Computed values

DFT-PBE gives rutile GeO2 (space group P42/mnm) (remark: doubtful) a mean high-frequency relative permittivity of 4.559 and a static refractive index n(0) averaged over directions of 2.135. In experiments on GeO2 (P42/mnm), the electronic permittivity is 4.1 (in the basal plane) and the refractive index is 2.05 (tetragonal, rutile).

DFT-PBEsol gives AlYGaScN4 (space group No. 6) a mean high-frequency relative permittivity of 6.355 and a static refractive index n(0) averaged over directions of 2.521.

DFT-PBEsol predicts that Mg3ZnS4 (space group Cmmm) has a mean high-frequency relative permittivity of 6.376.

PBEsol+D3(BJ) predicts that rock-salt magnesium selenide (space group No. 225) has a mean high-frequency relative permittivity of 6.746. In experiments on it, the electronic permittivity is 5.95 (rock-salt).

DFT-PBE gives Rb4PdPtC4 (space group C2/m) a mean high-frequency relative permittivity of 5.705 and a static refractive index n(0) averaged over directions of 2.389.

PBEsol+U gives ZnSr2TeO6 (space group No. 225) a mean high-frequency relative permittivity of 4.229, a static refractive index n(0) averaged over directions of 2.057 and a refractive index difference ne − no of 0.000.

DFT (LDA) predicts that Li3NaF4 (space group No. 221) has a mean high-frequency relative permittivity of 2.017, a static refractive index n(0) averaged over directions of 1.420 and a refractive index difference ne − no of 0.000.

PBE+D3(BJ) gives TiHfN2Br2 (space group No. 25) (remark: doubtful) a mean high-frequency relative permittivity of 7.328 and a static refractive index n(0) averaged over directions of 2.707.

DFT-PBEsol predicts that hexagonal lanthanum bromide has a mean high-frequency relative permittivity of 4.648, a static refractive index n(0) averaged over directions of 2.156 and a refractive index difference ne − no of 0.105. In the lab, LaBr3 (P63/m) shows a refractive index of 2.05 (Ce-doped).

DFT-PBEsol gives ZrHfSr2O6 (space group No. 124) a mean high-frequency relative permittivity of 4.562.

DFT-PBEsol gives NbAg3S4 (space group No. 215) a mean high-frequency relative permittivity of 5.308, a static refractive index n(0) averaged over directions of 2.304 and a refractive index difference ne − no of 0.000.

DFT (LDA) gives HfSiO4 (space group I41/amd) a mean high-frequency relative permittivity of 3.961. Experiment gives HfSiO4 (phase not stated) an electronic permittivity of 3.8.

DFT-PBEsol gives Be4Se3S (space group No. 215) a mean high-frequency relative permittivity of 5.954, a static refractive index n(0) averaged over directions of 2.440 and a refractive index difference ne − no of 0.000.

DFT-PBEsol gives Sc2InAlGaN5 (space group Imm2) a mean high-frequency relative permittivity of 8.600 and a static refractive index n(0) averaged over directions of 2.933.

DFT-PBEsol gives AlGaO3 (space group No. 161) a mean high-frequency relative permittivity of 3.801, a static refractive index n(0) averaged over directions of 1.950 and a refractive index difference ne − no of -0.029.

DFT-PBE gives LiNa2N3C3O3 (space group No. 8) a mean high-frequency relative permittivity of 2.209 and a static refractive index n(0) averaged over directions of 1.486.